Computed values

half-Heusler NbRuSb [F-43m, cubic] by DFT-PBE → volume per atom 19.7 Å³ per atom
SnO2 [P6_222, hexagonal] by DFT-r2SCAN (remark: doubtful) → directional harmonic mean hole mass ⟨1/m_h*⟩⁻¹ 6.464 mₑ
Hf3Co3GeSi2 [P-6, hexagonal], +6.75% shear deformation between [11-20] and [0001] by DFT (LDA) → density of states N(E) averaged over approximately E_F ± 0.2 eV 0.678 states/eV per atom, largest atomic spin magnetic moment 0.000 μ_B
Li2TaNbO6 [C2/m] by DFT (LDA) (remark: doubtful) → directional harmonic mean hole mass ⟨1/m_h*⟩⁻¹ 1.335 mₑ
Ni [Im-3m, cubic] by SevenNet-l3i5 (machine-learned potential) → volume per atom 10.9 Å³ per atom; vs experiment: Ni (Fm-3m): volume = 10.94 Å³/atom (293 K, diffraction)
TaNb2N3 [Amm2, orthorhombic], uniaxially strained by -1% along [100] by DFT-PBE → volume per atom 10.7 Å³ per atom
ZrPtS4 [P2/m, monoclinic], uniaxially strained by +2% along [010] by PBE+D3(BJ) → directional harmonic mean hole mass ⟨1/m_h*⟩⁻¹ 0.503 mₑ, strain energy 3.539 meV/atom, longitudinal stress in uniaxial tension (+) or compression (−) 2.913 GPa
LiTiV2O6 [Cm, monoclinic], -2.4% (100) biaxial strain by PET-OMat-S (machine-learned potential) → strain energy 5.785 meV/atom, mean in-plane stress σ_∥ (positive = tensile) -3.670 GPa
In3GaS6 [R3] by DFT-PBE → calculated density 4.623 g/cm3, average nearest-neighbor distance ⟨d_NN⟩ 2.524 Å, lattice constant a 6.549 Å, unit-cell parameter c 17.60 Å, mean distance d_avg of the 4 nearest atoms from the S site 2.622 Å
SnCd3Se2Te2 [P4mm, tetragonal] by r2SCAN+rVV10 → density of states N(E) averaged over approximately E_F ± 0.2 eV 0.197 states/eV per atom
CdHgIn2Al2O8 [Pm, monoclinic], -0.8% (001) biaxial strain by DFT-PBE → lattice constant a 5.758 Å, lattice parameter b 3.325 Å, unit-cell parameter c 9.463 Å, calculated density 6.782 g/cm3, average nearest-neighbor distance ⟨d_NN⟩ 2.018 Å, minimum first-shell coordination distance d_min of In 2.174 Å
rock-salt ZrN [Fm-3m, cubic] by DFT (LDA) → density of states N(E) averaged over approximately E_F ± 0.2 eV 0.322 states/eV per atom, average Fermi velocity 10.45 10⁵ m/s, arithmetic mean of the Voigt and Reuss shear moduli 166.9 GPa, modulus of elasticity (Hill average) 418.9 GPa, second-order elastic constant C11 622.4 GPa, second-order elastic constant C12 115.3 GPa; vs experiment: shear modulus = 160 GPa, Young's modulus = 500 GPa (cubic), C11 = 471 GPa (295 K, neutron scattering), C12 = 88 GPa (295 K, neutron scattering)
TaNbSe5 [Pmm2, orthorhombic] by DFT-PBEsol → average electron effective mass 0.73 mₑ
ZnSn3O4 [P4mm] by r2SCAN+rVV10 → lattice constant a 3.815 Å, unit-cell parameter c 9.366 Å, calculated density 5.913 g/cm3, average nearest-neighbor distance ⟨d_NN⟩ 2.127 Å, minimum first-shell coordination distance d_min of Sn 2.197 Å, longest center-to-vertex distance in the Sn coordination polyhedron 2.243 Å
Ga2AlN3 [Cm, monoclinic], -1.5% (001) biaxial strain by DFT-PBEsol → lattice constant a 11.45 Å, lattice parameter b 3.111 Å, unit-cell parameter c 7.570 Å, calculated density 5.314 g/cm3, average nearest-neighbor distance ⟨d_NN⟩ 1.903 Å, minimum first-shell coordination distance d_min of Ga 1.918 Å
BiTlSe2 [R-3m] by DFT-PBEsol → calculated density 8.240 g/cm3, average nearest-neighbor distance ⟨d_NN⟩ 3.011 Å, lattice constant a 4.239 Å, unit-cell parameter c 22.19 Å, mean distance d_avg of the 6 nearest atoms from the Bi site 2.950 Å; vs experiment: a = 4.24, c = 22.33 Å (rhombohedral, hexagonal axes)
CaB6 [Pm-3m] by CHGNet 0.3.0 (machine-learned potential) → lowest optical phonon frequency at Γ (imaginary shown as negative) 91.91 cm^-1
CoPtPdNi [P4mm, tetragonal] by PET-OMat-S (machine-learned potential) → volume per atom 13.3 Å³ per atom
Hf2ZrTiO8 [Pm, monoclinic] by DFT-PBEsol → volume per atom 11.1 Å³ per atom
CoNiTi2O6 [R3] by MACE-MPA-0 (machine-learned potential) → K_0 179 GPa
Ag3Au5 [I4/mmm, tetragonal], -1% (110) biaxial strain by DFT-PBEsol → volume per atom 16.7 Å³ per atom
Ba2LaTaO6 [C2/m, monoclinic] by revPBE (remark: doubtful) → average electron effective mass 0.81 mₑ
Pb3HfTi2O9 [Cm, monoclinic] by PBE0 → calculated E_g (direct) 4.503 eV
W2MoTaN4 [P3m1] by SevenNet-l3i5 (machine-learned potential) → volume per atom 10.5 Å³ per atom
cubic BiAlO3, optimized from Pm-3m input geometry by MS2 (remark: doubtful: it includes the strain energy of another functional's geometry) → formation enthalpy -2.05 eV atom⁻¹
Hf2MoCN2 [P-3m1] by DFT-r2SCAN → calculated density 12.05 g/cm3, average nearest-neighbor distance ⟨d_NN⟩ 2.234 Å, lattice constant a 3.196 Å, unit-cell parameter c 7.681 Å, mean distance d_avg of the 6 nearest atoms from the Mo site 2.234 Å
SnHfO4 [Cmmm, orthorhombic] by DFT-PBE → formation enthalpy -2.59 eV atom⁻¹
PbSnTe2 [R-3m, rhombohedral] by DFT-PBE → calculated density 7.109 g/cm3, average nearest-neighbor distance ⟨d_NN⟩ 3.221 Å, lattice constant a 4.576 Å, unit-cell parameter c 22.45 Å, mean distance d_avg of the 6 nearest atoms from the Te site 3.238 Å
BaSrZr2O6 [Amm2, orthorhombic], -1.5% biaxial strain parallel to (001), zero out-of-plane strain by rigid-ion Morse (force field) (remark: doubtful) → strain energy 9.142 meV/atom, mean in-plane stress σ_∥ (positive = tensile) -6.987 GPa
Zn2NCl [P3m1], +3% biaxial strain in the (0001) plane by SevenNet-0+D3(BJ) (machine-learned potential) → strain energy 17.46 meV/atom, mean in-plane stress σ_∥ (positive = tensile) 5.224 GPa
WMo3Se8 [Pm, monoclinic] by rev-vdW-DF2 → formation enthalpy -0.52 eV atom⁻¹
L12 YAl3 by PET-OMat-S (machine-learned potential) (remark: without LO-TO splitting) → highest phonon wavenumber at q = 0 (without LO–TO splitting) 287 cm^-1